[GFN1-xTB (tight binding)] monoclinic ordered In₀.₅Ga₀.₅P₀.₇₅Sb₀.₂₅ (Cm), +3% biaxial strain parallel to (010): volume = 26 Å³/atom
[DFT (LDA)] monoclinic C₄Br₆ (C2/m): volume = 28 Å³/atom
[r²SCAN+rVV10] hexagonal HfN (hafnium(III) nitride) (P6₃/mmc), uniaxial [0001] strain of -2.25%: volume = 11 Å³/atom; vs lab value: unstrained HfN (Fm-3m): volume 11.53 Å³/atom (diffraction)
[DFT (PBEsol)] Cs2TlBiCl6 (Fm-3m): volume = 36 Å³/atom
[SOGGA] rhombohedral In₆AlAs₆Bi (R3m): volume = 28 Å³/atom
[CHGNet 0.3.0 (machine-learned potential)] CuMoF6 (R-3): volume = 14 Å³/atom
[r²SCAN+D3(BJ)] C6H8N8O8 (C2/m): volume = 9 Å³/atom; vs lab value: volume 9.69 Å³/atom (294 K, diffraction)
[DFT (PBEsol)] Ge5S2Se2Te (R3m) (remark: doubtful: it relaxed to a cell whose proportions differ from the given one's by over 8%): volume = 22 Å³/atom
[PET-OMAD-S+D3(BJ) (machine-learned potential)] monoclinic CF₄ (perfluoromethane) (C2/c), at a pressure of 2 GPa: volume = 11 Å³/atom; vs lab value: CF4 (C2/c) at ambient pressure: volume 13.32 Å³/atom (diffraction)
[hybrid DFT (HSE06)] orthorhombic Li₃TaO₄ (trilithium tantalate) (Pmn2₁): volume = 11 Å³/atom; vs lab value: Li3TaO4 (C2/c): volume 9.39 Å³/atom (diffraction)
[r²SCAN+rVV10] trigonal PtSn₂VSe₈ (P3m1), uniaxial [0001] strain of -0.8%: volume = 23 Å³/atom
[DFT (LDA)] trigonal CuPd₂Pt₃ (P-3m1): volume = 14 Å³/atom
[mBEEF] trigonal Al₂Co₂Si (P-3m1): volume = 12 Å³/atom
[DFT (PBEsol)] monoclinic PdCo₂Fe₂Ni₂ (Cm), R3m ordered phase, 0% dissimilar pairs: volume = 11 Å³/atom
[GFN1-xTB (tight binding)] trigonal In₄NPAs₂ (P3m1), at a pressure of 2 GPa: volume = 24 Å³/atom
[optB86b-vdW] cubic Ni₂Si (dinickel silicide) (Fm-3m): volume = 12 Å³/atom; vs lab value: Ni2Si (P63/mmc): volume 10.51 Å³/atom (diffraction)
[hybrid DFT (HSE06)] Ga5AlB2N8 (P3m1), at 6 GPa: volume = 10 Å³/atom
[hybrid DFT (HSE06)] hexagonal Ni₂MgTe₃ (P6₃22), +1.6% biaxial strain parallel to (0001): volume = 21 Å³/atom
[r²SCAN+D3(BJ)] triclinic CH₆N₃O₄Re (P-1), at a pressure of 6 GPa: volume = 8 Å³/atom; vs lab value: CH6N3O4Re (P-1) at ambient pressure: volume 10.30 Å³/atom (100 K, diffraction)
[hybrid DFT (HSE06)] Ni6Ag2SnPb11 (Pm): volume = 22 Å³/atom
[DFT (r2SCAN)] monoclinic Ga₆InP₄Sb₃ (Cm): volume = 24 Å³/atom
[DFT (PBEsol)] monoclinic YLaRb₂Te₄ (P2/m): volume = 38 Å³/atom
[vdW-DF-C09] orthorhombic V₂Se₅ (Pmmn): volume = 27 Å³/atom
[PET-MAD-S 1.6 (machine-learned potential)] trigonal ordered YAs₀.₅Sb₀.₅ (P3m1): volume = 28 Å³/atom
[r²SCAN+D3(BJ)] orthorhombic AuS₂Cl (C222₁): volume = 24 Å³/atom
[DFT (LDA)] rhombohedral AgPdPt₂Mg₄ (R-3m): volume = 15 Å³/atom
[r²SCAN+rVV10] tetragonal Ru₃Nb (I4/mmm), uniaxial [001] strain of -1.2%: volume = 14 Å³/atom
[hybrid DFT (HSE06)] orthorhombic AuCs₄H₃ (Pmm2): volume = 38 Å³/atom
[hybrid DFT (HSE06)] MnFe5GeGa (Amm2), +1.5% uniaxial strain along [010] (remark: doubtful): volume = 14 Å³/atom
[r²SCAN+rVV10] orthorhombic HRhS₂ (Pmn2₁), -1.6% biaxial strain parallel to (010): volume = 16 Å³/atom
[rev-vdW-DF2] cubic HfSe₂ (hafnium(IV) selenide) (Pa-3): volume = 24 Å³/atom
[PET-OMat-S (machine-learned potential)] trigonal Sn₂AuNi₂ (P3m1): volume = 17 Å³/atom